Q: What does PBE+D3(BJ) give for SiSe₂ (Ibam, #72)?
A: The ΔE_f is -0.4 eV atom⁻¹.
Measurements on SiSe2 (Ibam) find a formation enthalpy of -180 kJ/mol, or -0.61 eV/atom (298 K, thermochemical tables).

Q: What does PET-OMat-S (machine-learned potential) give for the (11-20) facet of SnSi₂ (P3m1, #156) (H-passivated thin film, t = 6.2 Å)?
A: The surface formation energy with respect to the bulk and H₂ molecules is 0.083 J/m2.

Task: estimate the PBE result for the (10-10) facet of Al₂GaB₃N₃P₃ (P31m, #157) (slab thickness = 14.3 Å).
Answer: ionization potential (IP) 4.9 eV

Task: estimate the PBEsol result for the (010) surface of C54 TiSi2 (Fddd) (4.1 Å film).
Answer: nearest-neighbor distance averaged over all atoms 2.458 Å, film thickness measured between the outermost atomic centers 3.011 Å and shortest nearest-neighbor distance 2.436 Å

Q: What does MACE-MPA-0+D3(BJ) (machine-learned potential) give for ordered In₀.₅Ga₀.₅N (Pmn2₁, #31)?
A: The V/N is 13 Å³/atom.

Q: What does optB88-vdW give for W₂Mo₂Se₆TeS (P3m1, #156)?
A: The V/N is 22 Å³/atom.

Task: estimate the HSE06@PBE result for the (11-20) facet of ordered AlAs₀.₅P₀.₅ (P3m1, #156) (slab thickness = 5.9 Å).
Answer: calculated smallest direct gap 2.159 eV

Task: estimate the PBE0 result for the Pᵢ× defect in Na₂PS₃ (C2/m, #12) (36-atom supercell) (remark: doubtful).
Answer: calculated maximum bandgap in the neighbourhood of the Fermi energy 2.138 eV

Task: estimate the PW91 result for the (100) facet of HfSnO₄ (Cmmm, #65) (slab thickness = 10.2 Å).
Answer: E_vac − E_CBM 6.2 eV

Q: What does r2SCAN give for the (100) facet of B19 TiPd (Pmma, #51) (slab thickness = 11.5 Å)?
A: The calculated VBM–CBM gap is 0.0 eV.

Q: What does LDA give for CoNiSi₄ (P4/nmm, #129) (remark: doubtful)?
A: The average DOS within approximately ±0.4 eV of the Fermi level is 0.202 states/eV per atom.

Q: What does LDA give for the Nb_Ta× defect (3-fold site) in Ta₂NbN₃ (P-6, #174) (36-atom cell, μ_i = μ_i(pure element)) (remark: doubtful: it includes the strain energy of another functional's geometry)?
A: The defect formation enthalpy ΔH_f is 0.0 eV.

Q: What does PBEsol give for the Si_Ga defect in LiPdGaCl₆ (P-31c, #163) (sublattice concentration 1/4)?
A: The cell parameter a is 6.078 Å, the c-axis length is 10.96 Å, the ⟨d_NN⟩ (dopant site, 6-fold coordination) is 2.240 Å and the per-atom volume change ΔV/V_0 is -0.189 %.

Q: What does PBEsol give for a thin (001)-oriented layer of YNi (≈11 Å thick, Ni → Al substitution at the outermost Ni sites)?
A: The work function φ is 3.5 eV.

Task: estimate the PET-OMat-S (machine-learned potential) result for the V_Si× defect (site 2 of 5) in TiSi₅C₆ (P3m1, #156) (48-atom cell, μ_i = μ_i(pure element)).
Answer: defect formation enthalpy ΔH_f 6.7 eV

Task: estimate the revPBE+D3(BJ) result for the V_N× defect (site 1 of 6) in In₅GaN₆ (P3m1, #156) (36-atom cell, μ_i = μ_i(pure element)) (remark: doubtful: it includes the strain energy of another functional's geometry).
Answer: defect formation enthalpy ΔH_f 1.8 eV

Q: What does PBEsol give for AlBP₂ (Pmc2₁, #26) (remark: doubtful: the gap is so narrow that the bands may be inverted)?
A: The electron effective mass is 0.36 m_e.

Task: estimate the r²SCAN+D3(BJ) result for Mg2ZnCl6 (C2/m).
Answer: calculated VBM–CBM gap 5.4 eV

Task: estimate the PET-OMat-S (machine-learned potential) result for a neutral Si vacancy in Ge3Si3N8 (R3) (28-atom cell, from the pure elements).
Answer: defect formation enthalpy ΔH_f 9.7 eV

Q: What does PBE give for HfTa4C5 (C2/m)?
A: The average DOS within approximately ±0.2 eV of the Fermi level is 0.263 states/eV per atom.

Q: What does PBEsol give for the Cuᵢ× defect in Y₂ScInN₄ (C2/m, #12) (32-atom supercell)?
A: The max. displacement of host atoms is 0.533 Å.

Q: What does PBE give for the (11-20) facet of BaSi₂ (P6/mmm, #191) (slab thickness = 8.2 Å)?
A: The work function φ is 2.8 eV.

Task: estimate the PET-OMat-S (machine-learned potential) result for PtAuSn₈ (C222, #21).
Answer: V/N 26 Å³/atom

Task: estimate the PBEsol result for ordered Zr₀.₅Ti₀.₅Si (P2₁/m, #11).
Answer: lowest Γ-point phonon frequency excluding acoustic modes (imaginary reported as negative) 160.4 cm⁻¹